Simulation summary

With r2SCAN meta-GGA, we obtain for Ti2Ta2NbC5 (space group R3m) a magnetic moment of 0.00 μB/atom.
Calculations on GaB15Se16 (space group Cm) with r2SCAN meta-GGA yield an electronic permittivity by r2SCAN of 6.81.
With r2SCAN meta-GGA, we obtain for Ba2WO5 (space group Pnma) a bulk modulus of 90 GPa.
With r2SCAN meta-GGA, we obtain for L12 ZrIr3 (space group Pm-3m) a shear modulus of 165 GPa and a Young's modulus of 416 GPa.
With HSE06 hybrid DFT, we obtain for β-TeO3 a theoretical least direct gap of 3.11 eV and a theoretical band gap with spin-orbit coupling of 3.08 eV. Measurements on it find an optical gap of 3.1 eV (at an unstated temperature, by diffuse reflectance).
Calculations on DyWB4 (space group Pbam) with r2SCAN+rVV10 (remark: 4f moments left out) yield a magnetic moment of 0.00 μB/atom.
With HSE06 hybrid DFT, we obtain for Ti4V7WO28 (space group R3) a theoretical band gap of 0.00 eV.
With r2SCAN meta-GGA, we obtain for Gd4Te7 (space group P2) a magnetic moment of 0.00 μB/atom.
With DFT (PBEsol), we obtain for Ba7RhTa16O48 (space group P-31m) (remark: the magnetic order is undecided) a magnetic moment of 0.04 μB/atom.
With the study of a defect (r2SCAN, against HSE06's band edges), we obtain for As_i in AgCuHgSnTe4 (space group I-4) a defect's formation energy in mid-gap, under the growth that favours it of 2.37 eV and an interstitial's formation energy in mid-gap, from its element of 2.37 eV.
Calculations on Ca4(CN2)N2 (space group Pnma) with r2SCAN+rVV10 yield a bulk modulus of 73 GPa.
Calculations on the (111) surface of SrSe3 (space group P-421m) with r2SCAN meta-GGA yield a surface energy of 0.32 J/m2.
With r2SCAN+rVV10, we obtain for BaTm2Se4 (space group Pnma) a density of 6.77 g/cm³ and an energy above competing phases of -70 meV/atom.
Calculations on O_i in CuGe12Si16P3 (space group P1) with r2SCAN meta-GGA (remark: with the framework broken) yield a binding energy of one added O atom of 3.39 eV.
With HSE06 hybrid DFT, we obtain for Sr2NiTeO6 (space group P-1) a largest atomic moment of 1.73 μB, a magnetisation of 0.00 T and a lead of parallel spins over the best other order of -18 meV per magnetic atom.
With r2SCAN meta-GGA, we obtain for face-centered cubic Ni (non-spin-polarized) a density of 9.40 g/cm³, a cohesive energy of 4.51 eV/atom and a states at Fermi level of 3.419 per eV per atom. Experiment gives Ni (Fm-3m) a density of 8.9 g/cm³ (fibre) and a cohesive energy of 4.44 eV per atom (extrapolated to 0 K).